Calculated properties

formula; space group; case; method; remark; result; observed
SeO2; Pmc21; +1.5% biaxial strain in the (100) plane, other dimensions held; TASK; -; median photon energy hν for optical transitions 8.243 eV; -
Mg2Cd6S7Se; P3m1; -; r²SCAN; -; median photon energy hν for optical transitions 6.489 eV; -
CuCo7Ta3Nb; P3m1, trigonal; -; PET-OMat-S (machine-learned potential); without LO-TO splitting; highest-frequency Γ mode without LO–TO splitting 356 1/cm; -
IrMnO4; C2/m, monoclinic; -; LDA; doubtful: it includes the strain energy of another functional's geometry; ΔE relative to P21 -0.43 meV per atom; -
L21 Co2CrGe; -; -; r²SCAN-L; -; magnetic moment per atom 1.0 μ_B/atom; -
Ru3Pt2NiAl2; P4/mmm; +1.8% shear strain between [001] and [110]; mBEEF; -; electronic DOS in a window of about ±0.2 eV centered on the Fermi energy 0.925 states/eV per atom; -
α-WB; I41/amd; +0.5% biaxial strain in the (110) plane; MS1; -; electronic DOS in a window of about ±0.2 eV centered on the Fermi energy 0.295 states/eV per atom; -
Ne; Fm-3m; -; HSE06+D3; -; computed energy gap 14.7 eV; Ne (Fm-3m): band gap 21.58 eV (at an unstated temperature, by optical transmission, on a film)